{"formula": "trigonal ordered Cd₀.₅Hg₀.₅Se", "sg": "#156", "xc": "PBEsol", "density [g/cm³]": 6.823, "mean distance to the nearest neighbour [Å]": 2.647, "lattice constant a [Å]": 4.329, "lattice constant c [Å]": 7.061, "mean distance from the Hg site to its 4 nearest neighbours [Å]": 2.657}
{"formula": "hexagonal tungsten phosphide", "sg": "#187", "xc": "PBEsol", "lowest optical phonon at the zone centre (negative if imaginary) [cm⁻¹]": 403.9}
{"formula": "monoclinic manganese thiochromite", "sg": "#12", "xc": "PW91+U", "net magnetic moment [μB per atom]": 0.14, "expt.": "MnCr2S4 (Fd-3m): saturation moment per atom 0.1857 μB (powder, 4.2 K, magnetisation)"}
{"formula": "trigonal ordered Hg₀.₅Zn₀.₅Se₀.₅Te₀.₅", "sg": "#156", "xc": "Stillinger-Weber (force field)", "volume [Å³ per atom]": 27.7}
{"formula": "rhombohedral Al₃ScO₆", "sg": "#146", "case": "(0001) biaxial strain, ε = -1%", "xc": "PBEsol", "remark": "doubtful", "hole mass (harmonic mean over directions) [m_e]": 2.886}
{"formula": "tetragonal indium niobate", "sg": "#115", "case": "at 4 GPa", "xc": "PBEsol", "change in volume [%]": -2.173}
{"formula": "tetragonal zirconium dioxide", "sg": "#137", "case": "at 8 GPa", "xc": "BLYP", "mean electron effective mass [electron masses]": 0.79}
{"formula": "Ni3Cu3Sn2", "sg": "R-3m", "case": "at 5 GPa", "xc": "r²SCAN", "density of states within about 0.2 eV of the Fermi level [states/eV per atom]": 0.422}
{"formula": "tetragonal ordered GaTe₀.₅S₀.₅", "sg": "#123", "xc": "AM05", "density of states within about 0.2 eV of the Fermi level [states/eV per atom]": 0.320, "mean Fermi velocity [10⁵ m/s]": 9.374}
{"formula": "spinel Sn3N4", "sg": "Fd-3m", "xc": "r²SCAN", "remark": "doubtful", "hole mass (harmonic mean over directions) [m_e]": 0.810}
{"formula": "monoclinic ordered InP₀.₆₂₅As₀.₃₇₅", "sg": "#6", "case": "+1.6% uniaxial deformation along [100]", "xc": "PBE", "volume [Å³ per atom]": 27.8}
{"formula": "tetragonal ordered Zr₀.₅Ti₀.₅O₂", "sg": "#115", "xc": "PBE", "theoretical band gap [eV]": 2.40, "expt.": "Zr0.5Ti0.5O2 (alloy, Pbcn): band gap 3.65 eV (diffuse reflectance at room temperature)"}
{"formula": "cadmium(II) chloride", "case": "freestanding sheet, +1.6% in-plane biaxial strain", "xc": "PBE", "remark": "without LO-TO splitting", "highest zone-center phonon frequency [cm⁻¹]": 219}
{"formula": "Li2Pt", "sg": "P63/mmc", "xc": "LDA", "theoretical band gap [eV]": 0.00}
{"formula": "trigonal ordered SnS₀.₅Se₁.₅", "sg": "#164", "case": "+2% uniaxial deformation along [11̄00]", "xc": "HSE06@PBE", "theoretical smallest direct gap [eV]": 1.462}
{"formula": "wurtzite InN", "sg": "P63mc", "xc": "PBE", "lowest optical phonon at the zone centre (negative if imaginary) [cm⁻¹]": 83.10}